SbScSe3 (#11) | r2SCAN+D3(BJ) | V/N: 26.2 Å3/atom
NdTe3 (#63) | rVV10 | V/N: 32.5 Å3/atom; vs observed: NdTe3 (Ama2): volume = 30.64 Å³/atom (diffraction)
NaPSe3 (#12) | DFT (r2SCAN) | V/N: 26.8 Å3/atom
Ba2SrIn2As2P2 (Cm) | DFT (PBEsol) | V/N: 28.2 Å3/atom
S6Sn5 (#12) | r2SCAN+rVV10 | V/N: 25.9 Å3/atom
Ca2EuSn4 (#71) | DFT (r2SCAN) | V/N: 30.9 Å3/atom
Cu2Ge3O8 (#12) | r2SCAN+D3(BJ)-ATM (remark: not the ground state) | V/N: 10.2 Å3/atom
Cu2S3Zr (#12) | hybrid DFT (HSE06) | V/N: 19.2 Å3/atom
Sc2ZrO (P63/mmc) | DFT (r2SCAN) | V/N: 17.4 Å3/atom
AsCdSbSn (#9) | r2SCAN+D3(BJ)-ATM | V/N: 31.1 Å3/atom
Ge2NSc4 (#139) | DFT (PBEsol) | V/N: 17.8 Å3/atom
Ga4LaSc2 (#71) | DFT (PBEsol) | V/N: 21.1 Å3/atom
Cr5MoV (#11) | MACE-MPA-0 (machine-learned potential) | V/N: 12.7 Å3/atom
Zn4P2SbAs5 (Cm) | DFT (r2SCAN) | V/N: 22.5 Å3/atom
Co8SnTa3 (#160) | PET-OMat-S (machine-learned potential) | V/N: 12.8 Å3/atom
SrIn2I4 (C2/m) | hybrid DFT (HSE06) | V/N: 46.3 Å3/atom
AgAlCd2S4 (#121) | PET-OMat-S (machine-learned potential) | V/N: 23.8 Å3/atom
AlGaSe2 (#8) | PET-OMat-S+D3(BJ) (machine-learned potential) | V/N: 24.6 Å3/atom
BiCoZr3 (#11) | DFT (r2SCAN) | V/N: 21.2 Å3/atom
Ba4Te3SeS4 (Cm) | rev-vdW-DF2 | V/N: 32.4 Å3/atom
GeSiSn3 (#74) | DFT (PBEsol) | V/N: 29.0 Å3/atom
Rb3S2Se2Ta (#42) | MS0 | V/N: 35.5 Å3/atom
Ag3Au2Zn6 (#12) | SevenNet-l3i5 (machine-learned potential) | V/N: 17.3 Å3/atom
Cu2GeS2Te (#44) | DFT (r2SCAN) | V/N: 20.9 Å3/atom